First-principles data

| Compound | Symmetry | Case | Method | Remark | Result | experimental value |
|---|---|---|---|---|---|---|
| Sn₂CdAu | - | slab cut parallel to the (10-10) plane, about 12 Å thick (on the ordered crystal's own axes) | PBE | - | calculated VBM–CBM gap 0.00 eV | - |
| Ba₂GeSe₂Te₂ | P2₁/m, #11 | - | PBEsol | - | a-axis length 7.368 Å; lattice parameter b 7.134 Å; lattice parameter c 9.244 Å | a = 7.321, b = 7.191, c = 9.285 Å (diffraction structure determination, on the paper's own axes) |
| TiHfSe₄ | C2/m, #12 | - | LDA | - | DOS within ~0.2 eV of E_F 0.227 states/eV per atom | - |
| Sb | - | (0001) film, about 11 Å thick, with Sn for the outermost Sb | HSE06 | doubtful: this k-mesh is coarse for a metal | work function φ 4.69 eV | - |
| Ga3P2As | I-4m2 | neutral Ga vacancy (next to 2 As and 2 P), 30-atom cell, from the pure elements | r²SCAN | doubtful: it includes the strain energy of another functional's geometry | E_f 4.19 eV | - |
| CGeSi4 | Imm2 | (010) surface, 7.2 Å film | PBEsol | - | calculated VBM–CBM gap 0.00 eV | - |
| NaLiSiH6 | F-43m | (110) surface, 10.0 Å film | MACE-MPA-0 (machine-learned potential) | - | surface energy 0.37 J m-2 | - |
| NbTaVC₃ | P3m1, #156 | Hf dopant on a Nb site, 1 in 4 | LDA | doubtful: it includes the strain energy of another functional's geometry | ΔE_sub -0.91 eV | - |
| Hf₂SSeTe₂ | Pm, #6 | two-dimensional (2D) nanosheet, 2 layers | PBE+D3(BJ) | - | ⟨d_NN⟩ 2.668 Å; height difference Δz between the highest and lowest atoms 9.767 Å; average interlayer spacing 6.354 Å | - |
| eta2-CuAl(010) | - | 8.0 Å film | LDA | - | work function φ 4.86 eV | - |
| rock-salt NaI(110) | - | 4.5 Å film | PBEsol | - | conduction band minimum below the vacuum level 2.30 eV | NaI (Fm-3m): electron affinity = 1.5 eV |
| SnSi₃C₄(11-20) | P3m1, #156 | 6.4 Å film | PBEsol | - | ⟨d_NN⟩ 1.850 Å; z_max − z_min of the slab's atomic positions 5.611 Å; smallest interatomic separation 1.760 Å | - |
| H₂MnO₂ | - | two-dimensional (2D) nanosheet | PBEsol | - | net magnetic moment μ 1.00 Bohr magnetons per atom | - |
| SnGeSSe | Pm, #6 | two-dimensional (2D) nanosheet, 1 layer | LDA | doubtful | E_vac − E_VBM 4.79 eV | - |
| rock-salt LuSe(110) | Fm-3m, #225 | 4.0 Å film | PBE+D4 | - | DOS within ~0.2 eV of E_F 1.023 states/eV per atom | - |
| MgCdZn2O4 | P3m1 | Ni substituting for Zn (site 1 of 2), 1 in 8 | PBEsol | - | a-axis length 3.317 Å; lattice parameter c 10.78 Å; average distance from the dopant site to its 4 nearest neighbors 1.954 Å; relative change in volume per atom -0.294 % | - |